First-principles data

Calculations on C40 TiSi₂ with PET-OMat-S (machine-learned potential) yield a bulk elastic modulus of 135 GPa. Experiment gives TiSi2 (Fddd) a bulk modulus of 148.9 GPa (single crystal, Hill average of Nakamura's measured elastic constants).
Calculations on potarite (PdHg) (P4/mmm) (+3% shear strain between [100] and [001]) with DFT (LDA) yield a calculated bandgap of 0.00 eV.
Calculations on Zr₂GeP₃ (P4̄m2) with DFT (LDA) (remark: doubtful: it includes the strain energy of another functional's geometry) yield a ΔHf of -1.00 eV/atom.
With RPA@r²SCAN, we obtain for WRh3 (Pm-3m) a ΔHf of -0.21 eV/atom.
With DFT-HSE06, we obtain for BaMnOsO₆ (P312) ((0001)-plane biaxial strain: -4.5%, cell clamped out of plane) (remark: doubtful) a largest local spin magnetic moment μ_spin of 2.474 μB.
Calculations on Rb₂SrCdBi₂ (P4̄m2) with DFT-HSE06 yield a mean atomic volume of 41.3 Å³/atom.
With DFT-r2SCAN, we obtain for Y₄ZrN₅ (I4/m) a unit-cell parameter a of 7.619 Å, a cell length c of 4.822 Å, a calculated density of 6.133 g/cc and an average nearest-neighbor distance ⟨dNN⟩ of 2.354 Å.
Calculations on TiV₂C₂ (R3̄m) with PET-OMAD-S (machine-learned potential) yield a mean atomic volume of 10.3 Å³/atom.
With DFT-PBEsol, we obtain for KAgO₂ (Cmcm) a ΔHf of -0.73 eV/atom.
With DFT-HSE06, we obtain for ThBi (R3̄m) a density of states within about 0.4 eV of the Fermi energy of 0.873 states/eV per atom.
Calculations on ordered InSb₀.₂As₀.₈ (I4/mmm) with DFT-HSE06 (remark: doubtful: it includes the strain energy of another functional's geometry) yield a ΔHf of -0.05 eV/atom.
Calculations on AlW₅ (C2/m) with DFT-HSE06 yield a bulk elastic modulus of 277 GPa.
Calculations on V₂CS (P6₃/mmc) with DFT-HSE06 yield a stiffness matrix element C33 of 379.5 GPa, a stiffness matrix element C44 of 134.2 GPa, a Poisson's ratio νH in the Hill approximation of 0.326, a polycrystalline P-wave velocity of 7.763 km/s, a polycrystalline transverse sound velocity of 3.947 km/s and an elastic-constant Debye temperature TD of 589.6 K.
Calculations on CoPSe (P2₁/c) (under an applied pressure of 12 GPa) with SOGGA11 yield a mean atomic volume of 13.9 Å³/atom.
Calculations on GeC (P3m1) (lattice fixed to that of SiC) with DFT-HSE06 yield an average nearest-neighbor distance ⟨dNN⟩ of 1.882 Å and an average distance from the Ge site to its 4 nearest neighbors of 1.883 Å.
With rMS-RPBEl, we obtain for CaLaMg (I4mm) a mean atomic volume of 35.3 Å³/atom.
With DFT-PBEsol, we obtain for CuCd₂InSe₄ (I4̄2m) a ΔHf of -0.48 eV/atom.
With SevenNet-0 (machine-learned potential), we obtain for Ba₂Mg₂PBiO (Cm) a Voigt–Reuss–Hill shear modulus of 12.72 GPa, a Young's modulus (Voigt–Reuss–Hill average) of 33.03 GPa, a Poisson's ratio νH in the Hill approximation of 0.299, a polycrystalline P-wave velocity of 3.016 km/s, a polycrystalline transverse sound velocity of 1.616 km/s and an elastic-constant Debye temperature TD of 176.5 K.
With DFT-PBEsol, we obtain for MgCu2SiSSe3 (P1) (P1 order with 67% unlike pairs) an energy difference ΔE with respect to the Cm arrangement having 67% dissimilar-atom pairs of 12.47 meV atom⁻¹.
With rigid-ion Morse (force field), we obtain for pseudobrookite-type Sc₂TiO₅ a bulk elastic modulus of 177 GPa.
With rSCAN, we obtain for BaNiGe₂ (R3̄m) (remark: doubtful: it includes the strain energy of another functional's geometry) a ΔHf of -0.50 eV/atom.
With DFT-PBEsol, we obtain for Sc₄RhNi₂Ga (R3̄m) (lattice fixed to that of Sc₄RhPd₂Ga) a density of states within about 0.2 eV of the Fermi energy of 0.652 states/eV per atom.
With r²SCAN+rVV10, we obtain for WZrSe₃Te (P3̄m1) a ΔHf of -0.82 eV/atom.
Calculations on Pb₆CdS₇ (I4/mmm) with DFT-PBEsol yield a mean atomic volume of 24.9 Å³/atom.